- AlRh3 [P63/mmc]: HSE06 calculated band gap 0.00 eV
- HfNb2N [P4/nmm]: PET-OMat-S (machine-learned potential) lowest q = 0 optical phonon frequency ν_opt (minus sign if imaginary) 67.55 cm^-1
- GeSi2 [Imma], +1% uniaxial strain along [010]: LDA volume 20.6 A^3/atom
- Sr2IrRhIn4 [Amm2]: PBEsol bulk modulus B0 62 GPa
- W5Nb3 [I-4m2]: HSE06 (remark: doubtful: it includes the strain energy of another functional's geometry) formation energy per atom -0.06 eV/atom
- Cu2Pt [C2/m]: HSE06 volume 13.1 A^3/atom
- GaNiV4C2 [P-6m2]: r2SCAN density of states N(E) averaged over approximately EF ± 0.2 eV 0.579 states/eV per atom
- ordered Mo0.25W0.75N2 [P-6m2]: r2SCAN+rVV10+SOC calculated band gap 1.02 eV
- ZnPd2Sc3 [P4/mmm]: rev-vdW-DF2 (remark: doubtful: it includes the strain energy of another functional's geometry) formation energy per atom -0.77 eV/atom
- Na5PS [P4/mmm]: PBEsol+D3(BJ) calculated min. direct gap 0.998 eV
- ordered Ta2.5Nb0.5C2 [P4/m], 1.5 GPa: BEEF-vdW volume 12.1 A^3/atom
- Sr4NiPtCu2P4 [Imm2], +2% biaxial strain in the (001) plane: MACE-MPA-0 (machine-learned potential) (remark: without LO-TO splitting) maximum zone-center phonon frequency (no LO-TO splitting) 282 cm^-1
- NbOFBr2 [C2]: rVV10 (remark: without LO-TO splitting) maximum zone-center phonon frequency (no LO-TO splitting) 628 cm^-1
- W3V [P4/mmm]: HSE06 C13 190.4 GPa, C33 519.8 GPa, C44 109.9 GPa, VRH Poisson's ratio 0.312, isotropic aggregate VP 5.350 km s⁻¹, transverse sound velocity vt of the polycrystalline aggregate 2.795 km s⁻¹
- NiAs-type PtSn [P63/mmc], +0.75% biaxial strain in the (0001) plane: HISS volume 20.2 A^3/atom; vs measured: unstrained PtSn (P63/mmc): volume 19.91 Å³/atom (diffraction)
- Bi2Te2O7 [C2/m]: LDA (remark: doubtful: it relaxed to a cell whose proportions differ from the given one's by over 8%) calculated min. direct gap 2.646 eV
- ordered Ga0.4Al0.6As [I-4m2]: PET-MAD-S 1.6 (machine-learned potential) (remark: without LO-TO splitting) maximum zone-center phonon frequency (no LO-TO splitting) 393 cm^-1
- ScRbSe2 [R-3m]: HSE06 calculated min. direct gap 3.151 eV
- Al4PAs2Sb [R3m], at 6 GPa: GFN1-xTB (tight binding) volume 20.8 A^3/atom
- ordered Ti0.5Hf0.5N [R-3m]: r2SCAN ρλ perpendicular to the c-axis 6.788 10⁻¹⁶ Ω m², bulk resistivity × MFP, c direction 8.596 10⁻¹⁶ Ω m²
- AlO [Immm]: r2SCAN volume 12.5 A^3/atom
- PdTi2ZrO [I4/mcm]: PBEsol lowest q = 0 optical phonon frequency ν_opt (minus sign if imaginary) 81.60 cm^-1, phonon-limited basal-plane resistivity at room temperature 58.62 μΩ·cm, phonon-limited electrical resistivity ρc at room temperature 50.72 μΩ·cm, e-ph coupling constant 0.436, mean free path le of conduction electrons at room temperature 3.025 nm
- bcc SeF6: HSE06+D3 (remark: doubtful: two programs disagree under rev-vdW-DF2) unit-cell parameter a 6.041 Å; vs measured: a = 5.99 Å (cubic, 193 K)
- Ba3NP [P63/mmc]: r2SCAN conduction-band effective mass 0.36 m_0
- Ag4TeS7 [P1]: r2SCAN conduction-band effective mass 0.53 m_0
- ilmenite-type CaPbO3 [R-3]: TM calculated band gap 1.54 eV
- ordered Ga0.5Al1.5AsBi [P3m1], constrained to the GaAl3As2Sb2 lattice: HSE03 calculated band gap 0.00 eV
- cubic ZrO2: MACE-MPA-0 (machine-learned potential) volume 11.4 A^3/atom; vs measured: volume 11.34 Å³/atom (diffraction)
- ordered Ga0.5Al0.5P0.5Sb0.5 [P-4m2]: r2SCAN harmonic average of the effective mass of holes over crystal directions 0.194 m_0
- Zn2BeOTe2 [P63mc]: PBE0 calculated min. direct gap 1.083 eV
- ordered ZnS0.5Se0.5 [P3m1], +0.75% axial strain in the [0001] direction: PBE0 calculated band gap 3.28 eV
- Al5Ge3 [P1]: MACE-MPA-0 (machine-learned potential) (remark: without LO-TO splitting) maximum zone-center phonon frequency (no LO-TO splitting) 326 cm^-1